Calculated properties

Task: estimate the PET-MAD-S 1.6+D3(BJ) (machine-learned potential) result for neutral V<sub>Ga</sub> in GaS [R-3m] (under +2.4% of biaxial strain in the (0001) plane, 64-atom cell, S-rich).
Answer: ΔE<sub>f</sub> 0.66 eV

Q: What does rev-vdW-DF2 give for an ultrathin sheet of ordered GeS<sub>0.5</sub>Se<sub>0.5</sub> [Pmc2<sub>1</sub>] (1 layer)?
A: The calculated direct band gap is 1.388 eV.
Experimentally, bulk GeS0.5Se0.5 (alloy, Pnma) has a smallest direct gap of 1.38 eV (polarised absorption and photoreflectance).

Q: What does DFT-LDA give for Cu<sub>Ni</sub> (site 1 of 2) in Li<sub>3</sub>Ti<sub>2</sub>Ni<sub>2</sub>O<sub>8</sub> [C2/m] (1 in 4) (remark: doubtful: the moment doesn't fit the electron count, so bands are partly filled on this k-mesh)?
A: The net spin magnetic moment per cell is 4.706 μB and the highest spin moment of any atom is 1.396 μB.

Task: estimate the PET-MAD-S 1.6 (machine-learned potential) result for the (11-20) surface of MgHgSeTe [P3m1] (4.4 Å film).
Answer: E<sub>surf</sub> 0.23 J/m^2